Simulation summary

1. BaCu2P4 (space group Fddd), axes labelled in order of increasing length, a to c: r²SCAN unit cell dimension a 5.436 angstrom, unit-cell parameter b 10.202 angstrom, length of lattice vector c 18.945 angstrom
2. Sr2Pt2Cd (space group Immm), axes labelled in order of increasing length, a to c: r²SCAN unit cell dimension a 4.545 angstrom, unit-cell parameter b 5.972 angstrom, length of lattice vector c 9.172 angstrom [experimental value: a = 4.56, b = 5.935, c = 9.187 Å (293 K, diffraction, on the paper's own axes)]
3. In-doped wurtzite Al0.83Sc0.17N with In on 2.08% of cation sites, 0 GPa, Al39Sc8InN48 quasirandom supercell, single configuration: r²SCAN (remark: not checked against measurements) a-axis length 3.189 angstrom, unit-cell dimension along the c axis 5.036 angstrom
4. rock salt tin monophosphide (space group Fm-3m): r²SCAN unit cell dimension a 5.552 angstrom [experimental value: a = 5.536 Å (NaCl type, high-pressure phase quenched to ambient, powder X-ray diffraction)]
5. CsCl-type CaPd (space group Pm-3m): GGA-PBEsol unit cell dimension a 3.467 angstrom [experimental value: a = 3.518 Å (cP2)]
6. polar orthorhombic Hf0.25Zr0.75O2 (space group 29) with a cation-site Ge fraction of 3.12%, 0 GPa, Zr24Hf7GeO64 quasirandom supercell, single configuration: r²SCAN (remark: not checked against measurements) a-axis length 5.290 angstrom, b-axis lattice parameter 5.052 angstrom, unit-cell dimension along the c axis 5.082 angstrom
7. Y-doped wurtzite Al0.67Sc0.33N with Y on 8.33% of cation sites, 0 GPa, Al28Sc16Y4N48 quasirandom supercell, single configuration: HSE (remark: not checked against measurements) a-axis length 3.328 angstrom, unit-cell dimension along the c axis 5.022 angstrom
8. zb-Al0.75Sc0.25N:Y with Y on 2.08% of cation sites, 0 GPa, Al35Sc12YN48 quasirandom supercell, single configuration: LDA (remark: not checked against measurements) a-axis length 4.475 angstrom
9. Ca-doped wurtzite ZnO with Ca on 8.33% of cation sites, (0001) layer biaxially strained by +3%, one Zn44Ca4O48 quasirandom cell, no configurational averaging: GGA-PBEsol (remark: not checked against measurements) a-axis length 3.370 angstrom, unit-cell dimension along the c axis 5.035 angstrom
10. L12-ordered CuAu3: r²SCAN unit cell dimension a 4.010 angstrom [experimental value: a = 3.98 Å (diffraction)]
11. zinc blende ZnO with Cd on 16.7% of the cation sites, stress-free, one quasi-random Zn40Cd8O48 cell: r²SCAN+rVV10 (remark: not checked against measurements) a-axis length 4.619 angstrom
12. Hf0.5Zr0.5O2 (polar orthorhombic Pca2₁) doped with Lu on 6.25% of the cation sublattice and charge-balanced by vacancies on 1.56% of O sites, 0 GPa, Hf15Zr15Lu2O63 quasirandom supercell, single configuration: r²SCAN (remark: not checked against measurements) a-axis length 5.272 angstrom, b-axis lattice parameter 5.062 angstrom, unit-cell dimension along the c axis 5.101 angstrom